First-principles data

copper indium oxide (CuInO$_2$) (P4mm, No. 99), at 3 GPa
functional: DFT (PBEsol)
cell volume per atom: 12 Å3/atom
experiment: CuInO2 (R-3m) at ambient pressure: volume 13.60 Å³/atom (diffraction)

Ge2 N4 Si1 (P2$_1$/m, No. 11), under biaxial strain of -1.5% in the (001) plane
functional: DFT (PBEsol)
cell volume per atom: 11 Å3/atom

Pb2SeTe (Cm)
functional: r2SCAN meta-GGA
cell volume per atom: 32 Å3/atom

I1 P1 Sb4 (P4mm, No. 99)
functional: optB88-vdW
cell volume per atom: 31 Å3/atom